When the (100) surface plane of Zn$_{4}$HgTe$_{5}$ (I-4m2) (thickness t = 8.7 Å) is calculated with WC, the calculated band-gap energy is 1.57 eV. Measurements on bulk La2CrO6 (C2/c) find a band gap of 2.39 eV (powder, diffuse reflectance absorption edge). We ran HISS+SOC on the (001) surface of La2CrO6 (C2/c) (8.0 Å film) and found that its calculated band-gap energy is 4.09 eV. When Al$_{2}$Fe$_{3}$Ge (P6$_{3}$/mmc) is calculated with HSEsol, the calculated band-gap energy is 0.00 eV. We ran MS0 on a (001)-oriented film of AuNi (t ≈ 14 Å, outermost Au atoms replaced with Ag) and found that its calculated band-gap energy is 0.00 eV.